Crystal  Symmetry  System  Theory  Remark  Result  measured
rock salt NbC  -  -  PBE  -  volume 11.3 Å³/atom  volume 11.16 Å³/atom (diffraction)
Td-WSe2  Pmn21  nanosheet, number of layers: 2  PBE+D3(BJ)  -  mean distance to the nearest neighbour 2.548 Å; height between the outermost atoms 10.10 Å; mean spacing of the layers 6.322 Å  -
SnGe  R-3m  (0001) surface, 21.5 Å film, hydrogen-capped  PBE  -  distance between the film's outermost nuclei other than H 18.51 Å; shortest distance between two atoms other than H 2.487 Å  -
face-centered cubic Cu  -  -  PBE  -  lattice constant a 3.635 Å  a = 3.615 Å (291 K, X-ray diffraction)
SiO2  Pna21  (100) surface, 10.2 Å film  BKS (force field)  doubtful  surface energy 2.45 J/m2  SiO2 (phase not stated): mean surface energy 0.287 J/m² (surface free energy in vacuo)
CuO(101) slab  P42/mmc  film 7.7 angstroms in thickness  PBE  -  work function 5.42 eV  CuO (C2/c): work function 5.34 eV (photoelectric threshold of semiconductor, surface possibly not fully clean)
LuVS4  I41/amd  -  r²SCAN  -  volume 23.2 Å³/atom  -
W3MoSeS5Te2  Pm  -  r2SCAN+D3(BJ)  -  mean distance from S to its 3 nearest neighbours 2.411 Å; mean distance from Se to its 3 nearest neighbours 2.530 Å  -
4H-SiC(10-10) slab  -  hydrogen-terminated film, 5.4 Å thick  PBE+D3  -  electron affinity 1.94 eV  -
V2MnFe(110) slab  P4/mmm  film 8.0 angstroms in thickness  r²SCAN  doubtful  density of states within about 0.2 eV of the Fermi level 0.857 states/eV per atom  -
TiPtSi2(100) slab  Pmn21  film 8.1 angstroms in thickness  r²SCAN  -  density of states within about 0.2 eV of the Fermi level 0.419 states/eV per atom  -
Pb2SSe  R-3m  -  r²SCAN  doubtful: it includes the strain energy of another functional's geometry  energy of formation -0.69 eV/atom  -